DFT results

Within GGA-PBEsol, AuCuAl4 (I422) is found to have a lattice constant a of 6.142 Å and a lattice constant c of 5.048 Å.

Within GGA-PBE, the (11-20) facet of ordered HgS0.5Se0.5 (P3m1) (6.5 Å thick film) is found to have an electron affinity of 4.53 eV.

The (100) facet of tricobalt boride (Pnma) (7.6 Å thick film) was studied in optB86b-vdW, where its density of states within about 0.2 eV of the Fermi level equals 1.020 states/eV per atom, its spin polarisation near the Fermi level equals -61.21 % and its largest spin moment on one atom equals 1.577 μB.

The (010) facet of ordered Ga0.5Al0.5N (Cm) (6.3 Å thick film) was studied in PBE+D3, where its computed smallest direct gap equals 2.269 eV.

Bi substituting for Si (site 4 of 4) in Sn2Si4C5Ge (P3m1) (25% Bi) was studied in optB88-vdW, where its density of states within about 0.4 eV of the Fermi level equals 0.059 states/eV per atom.

A film, in (110) orientation, of indium(III) arsenide (about 9 Å thick, with nitrogen in place of the outermost arsenic) was studied in PBE+D3(BJ), where its ionization energy equals 4.83 eV.

Within GGA-PBEsol, NaLi3PbO4 (P-1) is found to have an elastic Debye temperature of 399.6 K.

The point defect B_Si (site 1 of 3) in ordered Ge1.5Si1.5N4 (Pm) (site fraction 1/6) was studied in GGA-PBE (remark: doubtful: it includes the strain energy of another functional's geometry), where its substitution energy equals 2.63 eV.

Within GGA-PBEsol, the point defect Zn_Ga in a sheet of gallium(II) sulfide (site fraction 1/18) (remark: doubtful) is found to have an ionization energy of 5.98 eV.

A neutral Ga-on-Al antisite (site 2 of 2) in Ga3AlSb4 (Pm) (32-atom cell, from the pure elements) was studied in PET-OMat-S (machine-learned potential), where its formation energy equals 0.01 eV.

The point defect Cu_Cd in Mg2CdPAs (P3m1) (site fraction 1/6) was studied in PET-MAD-S 1.6 (machine-learned potential), where its substitution energy equals 0.34 eV.

InAl2BP4 (P3m1) was studied in DFT-LDA (remark: doubtful: the gap is so narrow that the bands may be crossed or inverted), where its computed smallest direct gap equals 0.118 eV.

A nanosheet of TiSnSe4 (P2/m) (2-layer slab) was studied in r2SCAN+rVV10, where its work function equals 5.89 eV.

Within optB88-vdW, the neutral point defect V_Bi in bismuth antimonide (R3m) (supercell of 32 atoms, under bismuth-rich conditions) (remark: doubtful: it includes the strain energy of another functional's geometry) is found to have a formation energy of 1.21 eV.

Within HSE06@PBE, the (110) facet of CsTlClI (P4mm) (13.7 Å thick film) is found to have a computed smallest direct gap of 3.689 eV.

In experiments on LaPb3 (Pm-3m), the formation enthalpy is -229 kJ/mol (give or take 0.022, at 300 K, by direct isoperibol calorimetry). Within GGA-PBE, L12 LaPb3 (Pm-3m) is found to have a formation energy of -0.45 eV/atom.